| formula | symmetry | case | theory | remark | result | experiment |
|---|---|---|---|---|---|---|
| rock-salt ScSe | Fm-3m | Nb substituting for Sc, 1 in 16 | r2SCAN+SOC | - | density of states within about 0.4 eV of the Fermi level 0.595 states/eV per atom | - |
| Rb₄Mg₄Bi₃As | I4mm | - | DFT (r2SCAN) | doubtful | hole mass (harmonic mean over directions) 0.481 m_e | - |
| Ca₅Ir₃O₁₂ | P-62m | point defect Sr_Ca (6-fold site), 1 in every 10 substituted | DFT (r2SCAN) | - | density of states within about 0.4 eV of the Fermi level 0.514 states/eV per atom | - |
| Mn₂Ge (1 0 0) | I4/mmm | t_film = 8.8 Å | hybrid DFT (HSE06) | doubtful: it includes the strain energy of another functional's geometry | surface energy 1.03 J/m² | - |
| ZrAgAl | P6₃/mmc | point defect Zn_Al, 1 in every 12 substituted | hybrid DFT (HSE06) | - | density of states within about 0.4 eV of the Fermi level 0.562 states/eV per atom | - |
| body-centered cubic niobium metal | - | point defect Zn_Nb, 1 in every 32 substituted | rVV10 | doubtful: it includes the strain energy of another functional's geometry | substitution energy 0.09 eV | - |
| Zr3V3C | Fd-3m | - | DFT (r2SCAN) | - | formation energy -0.24 eV per atom | - |
| O1-NiO2 | P-3m1 | Cd substituting for Ni, 16.7% Cd | MS1 | - | computed widest gap near the Fermi level 0.710 eV; computed gap between filled and empty levels 0.710 eV | - |
| MoPd3 | I4/mmm | - | MEAM (force field) | - | lowest optical phonon at the zone centre (negative if imaginary) 128.8 cm⁻¹ | - |
| TaRuRhGa (1 0 0) | I-4m2 | t_film = 8.2 Å | hybrid DFT (HSE06) | - | density of states within about 0.2 eV of the Fermi level 0.504 states/eV per atom | - |
| Sb₂SeTe₂ | P2/m | - | HSE06+D3 | - | computed smallest direct gap 0.494 eV | Sb2SeTe2 (R-3m): band gap = 0.34 eV (296 K, optical transmission) |
| W₂TiMoTe₈ | Pmm2 | - | N12 | - | density of states within about 0.4 eV of the Fermi level 0.486 states/eV per atom | - |
| Zr₃O₂ | R-3c | - | DFT (r2SCAN) | - | density of states within about 0.2 eV of the Fermi level 0.191 states/eV per atom | - |
| AcOH | R-3m | - | hybrid DFT (HSE06) | - | computed smallest direct gap 4.866 eV | - |
| Mn2Co3Ga | P-3m1 | neutral Mn-on-Co antisite (next to 3 Ga and 5 Mn), 36-atom cell, from the pure elements | SOGGA | doubtful: it includes the strain energy of another functional's geometry | formation energy 0.08 eV | - |
| Mg3Y3Zn2Al | P-62m | (10-10) surface, 6.6 Å film | hybrid DFT (HSE06) | - | work function 3.10 eV | - |